{"formula": "Pd3Au2CuSn6", "sg": "P-3m1", "xc": "PBE", "calculated electronic band gap [eV]": 0.00}
{"formula": "SnKP", "sg": "P6_3mc, #186", "case": "in the KSnAs lattice", "xc": "HSE06@PBE", "calculated electronic band gap [eV]": 0.80}
{"formula": "Al3NiCuIr", "sg": "P4mm, #99", "xc": "PBEsol", "calculated electronic band gap [eV]": 0.00}
{"formula": "MoSeTe", "sg": "R3m, #160", "case": "+2.25% shear, axes [1-100] and [11-20]", "xc": "PBE+D3(BJ)", "calculated electronic band gap [eV]": 0.55}
{"formula": "Nb3HfN4", "sg": "Imm2, #44", "case": "biaxial ε_∥ = +1%, (100) plane", "xc": "r²SCAN", "calculated electronic band gap [eV]": 0.00}
{"formula": "Os2Bi2O7", "sg": "Fd-3m, #227", "case": "biaxial ε_∥ = +1.5%, (001) plane", "xc": "PBEsol", "calculated electronic band gap [eV]": 0.00}
{"formula": "Ga3Sn", "sg": "Cm", "xc": "BLYP", "calculated electronic band gap [eV]": 0.00}
{"formula": "layered hexagonal scandium mononitride", "case": "input structure: wurtzite (B4)", "xc": "PBE0", "calculated electronic band gap [eV]": 2.23, "observed": "ScN (Fm-3m): band gap = 0.9 eV"}
{"formula": "Sr2OCl2", "sg": "Cmmm, #65", "case": "under 3 GPa pressure", "xc": "HSE06@PBE", "calculated electronic band gap [eV]": 5.02}
{"formula": "MoWB4", "sg": "P-6m2, #187", "xc": "TPSS", "calculated electronic band gap [eV]": 0.00}
{"formula": "Zn4CdS5", "sg": "R3m, #160", "case": "-1% [0001] uniaxial strain", "xc": "LDA", "calculated electronic band gap [eV]": 1.68, "observed": "Zn4CdS5 (alloy, F-43m): band gap = 3.25 eV (film, 190 nm, optical absorption)"}
{"formula": "W2Se3Te", "case": "isolated sheet, biaxial strain ε_∥ = -1%", "xc": "PBE", "calculated electronic band gap [eV]": 1.46}
{"formula": "Al2NCl", "sg": "P3m1, #156", "case": "under 2 GPa pressure", "xc": "LDA", "calculated electronic band gap [eV]": 0.00}
{"formula": "InScN2", "sg": "R-3m, #166", "xc": "HSE03", "calculated electronic band gap [eV]": 2.89}
{"formula": "beta-lithium nitride", "sg": "P6_3/mmc, #194", "case": "ε_biax = +2.25% in the (10-10) plane, all other strains zero", "xc": "HSE06@PBE", "calculated electronic band gap [eV]": 2.27, "observed": "unstrained Li3N (hexagonal alpha-Li3N, P6/mmm): band gap = 2.18 eV (single crystal, optical measurement)"}
{"formula": "Cu2Ca3O4Cl2", "sg": "I4/mmm, #139", "case": "biaxial ε_∥ = +1%, (001) plane", "xc": "PW91", "calculated electronic band gap [eV]": 0.00, "observed": "unstrained Cu2Ca3O4Cl2 (I4/mmm): band gap = 1.4 eV (single crystal, 77 K, scanning tunnelling spectroscopy)"}